How well do first-principles methods describe Sn6SiO8 (P63mc)?

### Lattice constant a
| source | value | notes |
|---|---|---|
| experiment | 7.374 Å | diffraction |
| PBE | 7.405 Å | calculated |
| PBEsol | 7.263 Å | calculated |

### Volume
| source | value | notes |
|---|---|---|
| experiment | 18.77 Å³/atom | diffraction |
| MACE-MPA-0 (machine-learned potential) | 19.17 Å³/atom | calculated |
| r²SCAN+rVV10 | 17.88 Å³/atom | calculated |
| PBE | 19.09 Å³/atom | calculated |
| PET-OMat-S (machine-learned potential) | 19.01 Å³/atom | calculated |
| HSE06 | 18.46 Å³/atom | calculated |
| SevenNet-l3i5 (machine-learned potential) | 19.13 Å³/atom | calculated |
| HSEsol | 17.71 Å³/atom | calculated |
| PBEsol | 17.95 Å³/atom | calculated |
| r2SCAN | 18.33 Å³/atom | calculated |

### Lattice constant c
| source | value | notes |
|---|---|---|
| experiment | 11.96 Å | diffraction |
| PBE | 12.05 Å | calculated |
| PBEsol | 11.79 Å | calculated |